hybrid DFT (HSE06) run on indium metaphosphate (space group No. 2) finished: computed E_gap = 6.80 eV; vs expt.: InP3O9 (phase not stated): band gap 5.6 eV
hybrid DFT (HSE06) run on 6H-Ba3SrTa2O9 finished: computed E_gap = 5.81 eV
hybrid DFT (HSE06) run on TlNbO4 (space group No. 13) finished: computed E_gap = 3.56 eV
hybrid DFT (HSE06) run on LaWBO6 (space group No. 4) finished: computed E_gap = 5.58 eV
DFT (r2SCAN) run on CaHfN2 (space group No. 166) finished: computed E_gap = 0.87 eV
hybrid DFT (HSE06) run on Li2Cd5O5 (space group No. 12) finished: computed E_gap = 0.00 eV
r²SCANh run on Li5NbO5 (space group C2/m) finished: computed E_gap = 4.47 eV
DFT (r2SCAN) run on TbRhSb (space group No. 62) (remark: 4f levels left out) finished: computed E_gap = 0.00 eV
hybrid DFT (HSE06) run on silver orthoarsenate (space group No. 218) finished: computed E_gap = 1.25 eV; vs expt.: optical gap 1.55 eV (from a Tauc plot for direct transitions, at an unstated temperature, by diffuse reflectance, on a powder)
r²SCAN+rVV10 run on yttrium orthovanadate (space group No. 141) finished: computed E_gap = 3.33 eV; vs expt.: band gap 3.5 eV
hybrid DFT (HSE06) run on ZnBe2S3 (space group No. 43) finished: computed E_gap = 4.08 eV
hybrid DFT (HSE06) run on La7Nb3W4O30 (space group No. 146) finished: computed E_gap = 4.94 eV